When CsCl-type BaTe is calculated with DFT-r2SCAN, the V/N is 38 Å^3/atom. As measured, BaTe (Fm-3m) has a volume of 42.62 Å³/atom (diffraction).

When Zr4In3 (P6/mmm, hexagonal) is calculated with DFT-HSE06, the V/N is 22 Å^3/atom.